Computed values

[rev-vdW-DF2] Zn₂SnMgO₄ (Cm, monoclinic), +4.5% uniaxial strain along [001] (remark: doubtful): hole mass (harmonic mean over directions) = 1.374 m_e
[PBE] Sn₃ZrSr₄O₁₂ (Pmmm, orthorhombic), at 2 GPa (remark: doubtful): hole mass (harmonic mean over directions) = 1.126 m_e
[PBEsol+U] GaIn₂Cu₃O₆ (P3̄m1, trigonal): hole mass (harmonic mean over directions) = 2.563 m_e, shear modulus (Hill average) = 34.31 GPa, Young's modulus (Hill average) = 94.84 GPa, elastic constant C11 = 174.1 GPa, elastic constant C12 = 80.89 GPa
[r²SCAN] Cu2O (Pn-3m), +2.4% biaxial strain in the (110) plane, other dimensions held: hole mass (harmonic mean over directions) = 0.504 m_e, energy relative to the unstrained cell = 10.87 meV/atom, mean in-plane stress, positive in tension = 5.536 GPa [observed: unstrained Cu2O (cuprite, Pn-3m): hole mass = 0.58 m_e]
[PBE+D3(BJ)] Mo3WS8 (Imm2), +1.5% uniaxial strain along [001]: hole mass (harmonic mean over directions) = 0.671 m_e, energy relative to the unstrained cell = 2.506 meV/atom, uniaxial stress, positive in tension = 3.210 GPa
[PBE] TiSi₄C₅ (R3m, rhombohedral): hole mass (harmonic mean over directions) = 0.815 m_e
[PBE+D3] Ba3Ge2 (P43212) (remark: doubtful): hole mass (harmonic mean over directions) = 1.016 m_e
[PBE] ordered Li₀.₅Na₀.₅Br (P4/mmm, tetragonal) (remark: doubtful): hole mass (harmonic mean over directions) = 1.196 m_e